{"formula": "monoclinic hafnium(IV) oxide", "sg": "P21/c, #14", "case": "(001) face, film thickness 10.3 Å", "xc": "PBE", "CBM depth below vacuum [eV]": 3.26, "experiment": "HfO2 (phase not stated): electron affinity = 2.7 eV"}
{"formula": "common salt", "case": "(001) face, film thickness 14.0 Å", "xc": "PBEsol", "surface formation energy [J/m²]": 0.17, "experiment": "surface energy = 0.3 J/m² ((001) face, extrapolated to 0 K, cleavage or contact angle)"}
{"formula": "PdBeF6", "sg": "R-3, #148", "case": "(11-20) face, film thickness 12.0 Å", "xc": "LDA", "remark": "doubtful: it includes the strain energy of another functional's geometry", "surface formation energy [J/m²]": 0.83}
{"formula": "SnTiBa2O6", "sg": "P4/mmm, #123", "xc": "PBEsol", "mean atomic volume [A^3/atom]": 13.4}
{"formula": "diamond cubic Si", "sg": "Fd-3m", "case": "(111) surface, 15.7 Å film, hydrogen-capped", "xc": "HSE06", "calculated bandgap energy [eV]": 1.53, "experiment": "bulk Si (adamantine, Fd-3m): band gap = 1.12 eV (300 K)"}
{"formula": "Ga3PAs2", "sg": "Imm2", "case": "(100) surface, 4.0 Å film", "xc": "PBE+D3", "calculated bandgap energy [eV]": 1.71}
{"formula": "erniggliite (Tl2As2SnS6)", "case": "neutral vacant Tl site, supercell size: 33 atoms", "xc": "r2SCAN", "calculated widest band gap in the vicinity of the Fermi level [eV]": 1.289, "calculated HOMO-LUMO energy gap ΔEHL [eV]": 0.000, "experiment": "undoped Tl2As2SnS6 (P-3): band gap = 1.68 eV (powder, diffuse reflectance)"}
{"formula": "PtAgCuZn", "sg": "Pmm2", "case": "(110) surface, 4.5 Å film", "xc": "PBEsol", "calculated bandgap energy [eV]": 0.00}